When the (010) surface of TlCuTiTe3 in P21/m, #11 (3.9 Å slab) is calculated with hybrid DFT (HSE06), the calculated band-gap energy is 1.8 eV.
We ran MS-B86bl on VGa2Al8 in P-1 and found that its calculated band-gap energy is 0.0 eV.
We ran hybrid DFT (HSE06) on the (100) surface of alpha-Sr2VO4 in I4/mmm (9.4 Å film) and found that its calculated band-gap energy is 0.0 eV. Measurements on Sr2VO4 (I4/mmm) find a band gap of 0.2 eV (film, optical conductivity).
We ran hybrid DFT (HSE06) on Ba5SrS4O2 in C2/m, #12 and found that its calculated band-gap energy is 3.1 eV.
We ran r2SCAN+D3(BJ) on the (11-20) surface of NaLuO2 in R-3m, #166 (9.9 Å slab) and found that its calculated band-gap energy is 2.9 eV.
When a (001) film of Fe2Pd6Ag (about 8 Å thick (on the ordered crystal's own axes), with Co for the outermost Fe) is calculated with hybrid DFT (HSE06), the calculated band-gap energy is 0.0 eV.
We ran DFT-PBEsol on the (100) surface of TaPd2 in Immm, #71 (7.1 Å slab) and found that its calculated band-gap energy is 0.0 eV.
When strontium carbonate in Ama2, #40 is calculated with HISS, the calculated band-gap energy is 7.5 eV.
When Au6In5Bi in R32 is calculated with HSEsol, the calculated band-gap energy is 0.0 eV.
When Ba4Bi2S in C2/m is calculated with r2SCAN+SOC, the calculated band-gap energy is 0.3 eV.
When the (110) surface of RhCu8 in I4/mmm (5.4 Å film) is calculated with DFT (r2SCAN), the calculated band-gap energy is 0.0 eV.
We ran hybrid DFT (HSE06) on the (100) surface of Rb2PBr5 in I4mm, #107 (11.6 Å slab) and found that its calculated band-gap energy is 3.1 eV.
We ran hybrid DFT (HSE06) on Tl8Ga in C2/m, #12 and found that its calculated band-gap energy is 0.0 eV.
We ran B1WC on ZnCdSn2O6 in R3 and found that its calculated band-gap energy is 2.5 eV.
When the (100) surface of TiVO3 in P21/m, #11 (9.1 Å slab) is calculated with hybrid DFT (HSE06), the calculated band-gap energy is 0.0 eV.
When IrNi6Cu2Ag3 in Immm, #71 is calculated with PBEsol+DMFT, the calculated band-gap energy is 0.0 eV.